Zn₄PdHf (space group P6/mmm, hexagonal) by PBEsol (remark: without LO-TO splitting) => highest Γ-point phonon frequency 234 cm^-1
NiTiSb (space group P4/nmm, tetragonal) by PBEsol (remark: without LO-TO splitting) => highest Γ-point phonon frequency 256 cm^-1
Ca₂Na₂PAs (space group P4mm, tetragonal) by PET-OMat-S (machine-learned potential) (remark: without LO-TO splitting) => highest Γ-point phonon frequency 246 cm^-1
LaOH (space group R-3m) by r2SCAN+D3(BJ) (remark: without LO-TO splitting) => highest Γ-point phonon frequency 942 cm^-1
Sc₂AsPSe₈ (space group C2, monoclinic) by rVV10 (remark: without LO-TO splitting) => highest Γ-point phonon frequency 374 cm^-1
CdCu₂SiSe₄ (space group I4̄2m, tetragonal) by PBEsol (remark: without LO-TO splitting) => highest Γ-point phonon frequency 401 cm^-1
YInSc₅N₇ (space group R3m, rhombohedral) by PET-OMat-S+D3(BJ) (machine-learned potential) (remark: without LO-TO splitting) => highest Γ-point phonon frequency 636 cm^-1
A15 AuV₃ by LDA (remark: without LO-TO splitting) => highest Γ-point phonon frequency 249 cm^-1
TiSrO₃ (space group P2₁/m, monoclinic), uniaxial [001] strain of -3% by r²SCAN (remark: without LO-TO splitting) => highest Γ-point phonon frequency 839 cm^-1 [experiment: unstrained TiSrO3 (cubic perovskite, Pm-3m): highest zone-centre phonon = 546.1 cm⁻¹ (single crystal, 300 K, FTIR reflectivity)]
Ti₂IClBr₄ (space group Pm, monoclinic), keeping the Zr₂IClBr₄ lattice by r2SCAN+D3(BJ) (remark: without LO-TO splitting) => highest Γ-point phonon frequency 355 cm^-1
Rb₄OSe (space group P4/mmm, tetragonal) by SevenNet-0 (machine-learned potential) (remark: without LO-TO splitting) => highest Γ-point phonon frequency 150 cm^-1
In₂TlCsBr₄ (space group P2/m, monoclinic) by PET-OMat-S (machine-learned potential) (remark: without LO-TO splitting) => highest Γ-point phonon frequency 91 cm^-1
CdPtH6 (space group R-3), on the lattice of PdPtH6 by HSE06 (remark: without LO-TO splitting) => highest Γ-point phonon frequency 2232 cm^-1
NiFeMn₂ (space group Pmm2, orthorhombic), at 2 gigapascals by MACE-MPA-0 (machine-learned potential) (remark: without LO-TO splitting) => highest Γ-point phonon frequency 254 cm^-1
RbNaO (space group R-3m) by PET-OMat-S (machine-learned potential) (remark: without LO-TO splitting) => highest Γ-point phonon frequency 337 cm^-1
chalcopyrite InAgSe₂, uniaxial [110] strain of -1.5% by HSE06 (remark: without LO-TO splitting) => highest Γ-point phonon frequency 210 cm^-1 [experiment: unstrained InAgSe2 (I-42d): highest zone-centre phonon = 219 cm⁻¹ (single crystal, polarised far-infrared reflectivity at room temperature)]
YSc3Ga2N6 (space group P2/m) by PBEsol (remark: without LO-TO splitting) => highest Γ-point phonon frequency 667 cm^-1
Be3As2 (space group P63/mmc) by PBEsol (remark: without LO-TO splitting) => highest Γ-point phonon frequency 648 cm^-1
Cr₂SrF₆ (space group P3̄1m, trigonal) by PBEsol (remark: without LO-TO splitting) => highest Γ-point phonon frequency 402 cm^-1
ScLiCs₂Cl₆ (space group P3̄m1, trigonal) by PBEsol (remark: without LO-TO splitting) => highest Γ-point phonon frequency 402 cm^-1
SnMgF₆ (space group R3̄, rhombohedral) by r²SCAN (remark: without LO-TO splitting) => highest Γ-point phonon frequency 628 cm^-1
K2SnSe3 (space group P-1), -0.5% biaxial strain in the (001) plane by PBEsol (remark: without LO-TO splitting) => highest Γ-point phonon frequency 261 cm^-1
AlK₃P₂ (space group Ibam, orthorhombic), biaxially strained by +1.6% in the (001) plane by PBEsol (remark: without LO-TO splitting) => highest Γ-point phonon frequency 368 cm^-1
AlCoIrNb (space group F4̄3m, cubic) by PET-OMat-S (machine-learned potential) (remark: without LO-TO splitting) => highest Γ-point phonon frequency 285 cm^-1
Ca₅SrO₆ (space group C2/m, monoclinic), biaxially strained by -0.5% in the (001) plane by r²SCAN (remark: without LO-TO splitting) => highest Γ-point phonon frequency 483 cm^-1
Ni2AuGa (space group P4/mmm), -1.2% biaxial strain in the (001) plane by r²SCAN (remark: without LO-TO splitting) => highest Γ-point phonon frequency 242 cm^-1
AlInLi₂Se₂S₂ (space group C2, monoclinic) by PBEsol (remark: without LO-TO splitting) => highest Γ-point phonon frequency 440 cm^-1
cubic BAs (space group F4̄3m, cubic), uniaxial [001] strain of +3% by PBEsol+D3 (remark: without LO-TO splitting) => highest Γ-point phonon frequency 686 cm^-1 [experiment: unstrained BAs (zinc blende, F-43m): highest zone-centre phonon = 698 cm⁻¹ (single crystal, 294 K, Raman spectroscopy)]
MgMoCu2 (space group P4/mmm) by r²SCAN (remark: without LO-TO splitting) => highest Γ-point phonon frequency 270 cm^-1
SnGe (space group P3̄m1, trigonal), at 2 gigapascals by HSE06 (remark: without LO-TO splitting) => highest Γ-point phonon frequency 253 cm^-1
InAlF₄ (space group C2/c, monoclinic) by PBEsol (remark: without LO-TO splitting) => highest Γ-point phonon frequency 622 cm^-1
AlIn₂P₂As (space group I4̄m2, tetragonal), +1.6% biaxial strain parallel to (001), zero out-of-plane strain by PBEsol (remark: without LO-TO splitting) => highest Γ-point phonon frequency 377 cm^-1